Calculated properties

MACE-MPA-0 (machine-learned potential) gives Cu7InO4 (P2/m, monoclinic) a formation enthalpy of -0.50 eV atom⁻¹. DFT-PBE gives HfWRu2 (Pmmm) a formation enthalpy of -0.16 eV atom⁻¹. PBE+U predicts that Co4Mn5Be3O16 (C2, monoclinic) has a formation enthalpy of -1.94 eV atom⁻¹. DFT (LDA) predicts that Al2SiO5 (C2/c, monoclinic) (remark: doubtful: it includes the strain energy of another functional's geometry) has a formation enthalpy of -3.30 eV atom⁻¹. When Al2SiO5 (phase not stated) is measured, the formation enthalpy is -619.5 kcal/mol (298 K). MACE-MPA-0 (machine-learned potential) predicts that ordered Sc0.4Ga0.4Al0.2N (R-3m, rhombohedral) has a formation enthalpy of -1.01 eV atom⁻¹. PET-OMat-S (machine-learned potential) predicts that CrB-type AlHf has a formation enthalpy of -0.39 eV atom⁻¹. Measurements on it find a formation enthalpy of -79.79 kJ/mol (direct synthesis calorimetry). DFT-PBEsol gives TaLuO4 (P-4m2, tetragonal) (remark: doubtful: it includes the strain energy of another functional's geometry) a formation enthalpy of -3.24 eV atom⁻¹. DFT (LDA) predicts that ScIn2P2As (P-6m2) (remark: doubtful: it includes the strain energy of another functional's geometry) has a formation enthalpy of -0.23 eV atom⁻¹. DFT-PBEsol predicts that Cd2GeSiO6 (R3) has a formation enthalpy of -1.80 eV atom⁻¹. revTPSS predicts that Hg5CdS6 (Pm, monoclinic) (remark: doubtful: it includes the strain energy of another functional's geometry) has a formation enthalpy of -0.16 eV atom⁻¹. SevenNet-l3i5 (machine-learned potential) predicts that Sn3Ag (Cmmm, orthorhombic) has a formation enthalpy of 0.09 eV atom⁻¹. DFT-r2SCAN predicts that VZr11O24 (Pmm2, orthorhombic) (remark: doubtful: it includes the strain energy of another functional's geometry) has a formation enthalpy of -3.61 eV atom⁻¹. MACE-MPA-0 (machine-learned potential) predicts that Y4PO4I (C2/m) has a formation enthalpy of -2.93 eV atom⁻¹. BLYP gives a 2D sheet of PbPTe3 a formation enthalpy of -0.14 eV atom⁻¹. PET-MAD-S 1.6+D3(BJ) (machine-learned potential) predicts that ordered GaTe0.375Se0.375S0.25 (Pm, monoclinic) has a formation enthalpy of -0.60 eV atom⁻¹. DFT-r2SCAN gives Al5Nb (P6_322, hexagonal) a formation enthalpy of -0.24 eV atom⁻¹. DFT-r2SCAN gives Fe5La (P6/mmm, hexagonal) a formation enthalpy of 0.11 eV atom⁻¹. PBE+D3(BJ) gives AlB3N4 (Imm2, orthorhombic) a formation enthalpy of -0.83 eV atom⁻¹. SevenNet-0 (machine-learned potential) predicts that In3YO6 (R3, rhombohedral) has a formation enthalpy of -2.08 eV atom⁻¹. DFT-PBEsol predicts that Ti2Pb3C3Sn2 (R3m) (remark: doubtful: it includes the strain energy of another functional's geometry) has a formation enthalpy of 1.07 eV atom⁻¹. DFT-r2SCAN predicts that ordered Zr0.75Ti0.25N (I4/mmm, tetragonal) has a formation enthalpy of -1.94 eV atom⁻¹. SevenNet-l3i5 (machine-learned potential) predicts that AgMn (Pm-3m, cubic) (remark: not the ground state) has a formation enthalpy of 0.27 eV atom⁻¹. DFT-PBEsol predicts that Ta3VO10 (Amm2) has a formation enthalpy of -2.65 eV atom⁻¹. PBE+D3 gives ordered Cd0.5Zn0.5SnO2 (I4mm, tetragonal) a formation enthalpy of -1.05 eV atom⁻¹. DFT-PBEsol gives Re7Cr3 (P3m1, trigonal) a formation enthalpy of 0.17 eV atom⁻¹. DFT-PBE predicts that HfSnO4 (C2/m) has a formation enthalpy of -2.51 eV atom⁻¹. DFT-r2SCAN predicts that CdMn3Se4 (P3m1) (remark: doubtful: it includes the strain energy of another functional's geometry) has a formation enthalpy of -0.86 eV atom⁻¹. PET-OMAD-S (machine-learned potential) gives Zr3Se4Te2 (P3m1) (remark: doubtful: it includes the strain energy of another functional's geometry) a formation enthalpy of -1.17 eV atom⁻¹. DFT-PBE predicts that Hg3SeTe2 (Imm2, orthorhombic) (remark: doubtful: it includes the strain energy of another functional's geometry) has a formation enthalpy of -0.23 eV atom⁻¹. DFT-r2SCAN gives ordered Hf0.5Zr0.5GeO4 (Cm, monoclinic) (remark: doubtful: it includes the strain energy of another functional's geometry) a formation enthalpy of -2.72 eV atom⁻¹. MACE-MPA-0 (machine-learned potential) gives PbSi2Ge3 (C222, orthorhombic) a formation enthalpy of 0.17 eV atom⁻¹. MACE-MPA-0 (machine-learned potential) gives ordered Ba0.5Sr0.5O (P4/mmm, tetragonal) a formation enthalpy of -2.68 eV atom⁻¹.